crystal	symmetry	method	remark	highest optical phonon frequency at Γ [cm-1]	measured
trigonal Ca2PbF6	P-3m1	SevenNet-0 (machine-learned potential)	without LO-TO splitting	359	-
monoclinic ordered CoAs0.5Sb0.5	Cm	SevenNet-0 (machine-learned potential)	without LO-TO splitting	273	-
PdNiGeSi	Pmc21	PET-OMat-S (machine-learned potential)	without LO-TO splitting	346	-
tetragonal Fe2CoNi	P4/mmm	DFT-PBEsol	without LO-TO splitting	261	-
orthorhombic RuNiGeSi	Pmn2_1	SevenNet-l3i5 (machine-learned potential)	without LO-TO splitting	421	-
SrCd2PSb	P3m1	MACE-MPA-0 (machine-learned potential)	without LO-TO splitting	193	-
hexagonal NbSiC2	P6_3mc	DFT-PBE	without LO-TO splitting	693	-
trigonal ordered CuIn0.5Al0.5O2	P-3m1	DFT-PBEsol	without LO-TO splitting	754	-
trigonal Hf2TiC3	P-3m1	DFT-PBEsol	without LO-TO splitting	693	-
monoclinic W2MoS3Se3	Cm	PET-OMat-S+D3(BJ) (machine-learned potential)	without LO-TO splitting	427	-
tetragonal ordered CdSe0.8Te0.2	I-4m2	bond-order (force field)	without LO-TO splitting	226	-
monoclinic As4P3I3	Cm	PET-OMat-S+D3(BJ) (machine-learned potential)	without LO-TO splitting	362	-
orthorhombic Fe3NiP2	Pmn2_1	PET-OMat-S (machine-learned potential)	without LO-TO splitting	452	-
hexagonal Hf5Zr	P-6m2	PET-MAD-S 1.6 (machine-learned potential)	without LO-TO splitting	148	-
orthorhombic KNa2Cl3	Immm	DFT-PBEsol	without LO-TO splitting	212	-
trigonal NbVN2	P3m1	DFT-PBEsol	without LO-TO splitting	657	-
Ga2Al2SiO8	C2/m	DFT-PBEsol	without LO-TO splitting	900	-
monoclinic TiSiN2O	Cc	MACE-MPA-0+D3(BJ) (machine-learned potential)	doubtful: it relaxed to a cell whose proportions differ from the given one's by over 8%; without LO-TO splitting	929	-
AuCuSn2	P-3m1	PET-OMat-S (machine-learned potential)	without LO-TO splitting	201	-
orthorhombic PtPd3Ni2Si3	Amm2	DFT-PBEsol	without LO-TO splitting	404	-
trigonal ordered Mg0.5Cd0.25Zn0.25O	P3m1	DFT-PBEsol	without LO-TO splitting	614	-
monoclinic WMo2S2Se4	Cm	PET-OMAD-S+D3(BJ) (machine-learned potential)	without LO-TO splitting	415	-
monoclinic Tl2BiSbSe4	C2/m	DFT-PBEsol	without LO-TO splitting	150	-
monoclinic YNbO4	P2_1	MACE-MPA-0+D3(BJ) (machine-learned potential)	without LO-TO splitting	736	YNbO4 (M fergusonite (monoclinic), C2/c): highest zone-centre phonon = 815 cm⁻¹ (powder, Raman-active modes only, Raman spectroscopy)
hexagonal HfMoN2	P-6m2	DFT-PBE	without LO-TO splitting	521	-
Cs2HfS3	P21/m	PET-MAD-S 1.6 (machine-learned potential)	without LO-TO splitting	358	-
orthorhombic NbMo5	Cmmm	DFT-PBEsol	without LO-TO splitting	267	-
Ni3Al4	C2/m	SevenNet-l3i5 (machine-learned potential)	without LO-TO splitting	404	-
trigonal Pb6S5Se	P-3m1	DFT-PBEsol	without LO-TO splitting	231	-
monoclinic MgSiO3	C2/m	MACE-MPA-0 (machine-learned potential)	without LO-TO splitting	995	MgSiO3 (R-3): highest zone-centre phonon = 802 cm⁻¹ (powder, 293 K, Raman spectroscopy)
trigonal ordered Cd0.5Hg0.5Se0.5Te0.5	P3m1	DFT-PBE	without LO-TO splitting	149	-
Bi2Sb2SeTe5	C2/m	PET-MAD-S 1.6+D3(BJ) (machine-learned potential)	without LO-TO splitting	171	-